DFT results

When Mo4SeTe7 [P3m1] (-2.4% isotropic strain within the (0001) plane) is calculated with DFT-LDA, the atomic volume is 22 Å^3/atom.
When C10H6O6 [C2/c] (at 1.5 GPa) is calculated with BEEF-vdW, the atomic volume is 10 Å^3/atom. Experiment gives C10H6O6 (C2/c) at ambient pressure a volume of 10.47 Å³/atom (296 K, diffraction).
We ran DFT (PBEsol) on La2HfRh4Ge3 [P-4m2] and found that its atomic volume is 19 Å^3/atom.
We ran DFT (PBEsol) on Zr2PdAuGa2 [P-3m1] (P-3m1 atomic arrangement with 25% mixed pairs) and found that its atomic volume is 17 Å^3/atom.
When Sc4SbTe4 [I4/m] is calculated with PET-OMat-S (machine-learned potential), the atomic volume is 28 Å^3/atom.
When MgTi2Ga [I-4m2] is calculated with DFT (PBEsol), the atomic volume is 17 Å^3/atom.
When BaSn2O3 [C2/c] (at 2 GPa) is calculated with r2SCAN meta-GGA, the atomic volume is 20 Å^3/atom.
We ran MACE-MPA-0 (machine-learned potential) on MoSi3C4 [Fmm2] (Amm2 ordering) and found that its atomic volume is 11 Å^3/atom.